Simulation summary

* cubic calcium zirconate (space group Pm-3m): rev-vdW-DF2 atomic volume 13.9 Å³ per atom [experiment: volume 12.99 Å³/atom (diffraction)]
* chalcopyrite CdSiAs2 (space group I-42d): optB88-vdW atomic volume 24.5 Å³ per atom
* Pb2NbO2(SeO3)2Cl (space group P2_1): r2SCAN0 atomic volume 16.6 Å³ per atom [experiment: volume 16.40 Å³/atom (293 K, diffraction)]
* FeI2 (space group P-3m1): rev-vdW-DF2 atomic volume 30.1 Å³ per atom
* Pr3Ga3Ge2O10S3 (space group P-62c): HSEsol atomic volume 15.2 Å³ per atom
* Ba5Nb4O15 (space group P-3m1): HSE06 hybrid DFT atomic volume 14.3 Å³ per atom [experiment: volume 14.28 Å³/atom (298 K, diffraction)]
* ottemannite tin sesquisulfide: rev-vdW-DF2 atomic volume 23.7 Å³ per atom [experiment: volume 23.28 Å³/atom (diffraction)]
* Pb2VO2(SeO3)2Cl (space group P2_1): HSE06+D3 atomic volume 15.3 Å³ per atom [experiment: volume 15.75 Å³/atom (293 K, diffraction)]
* Tl2Hg3Se4 (space group C2/c): rVV10 atomic volume 29.5 Å³ per atom [experiment: volume 27.26 Å³/atom (293 K, diffraction)]
* InPS4 (space group I-4): HSE06 hybrid DFT atomic volume 25.4 Å³ per atom [experiment: volume 23.87 Å³/atom (diffraction)]
* YAuGe (space group P6_3mc): BEEF-vdW atomic volume 21.6 Å³ per atom [experiment: volume 20.52 Å³/atom (diffraction)]
* α-Li2IrO3 (space group C2/m): DFT-LDA atomic volume 8.6 Å³ per atom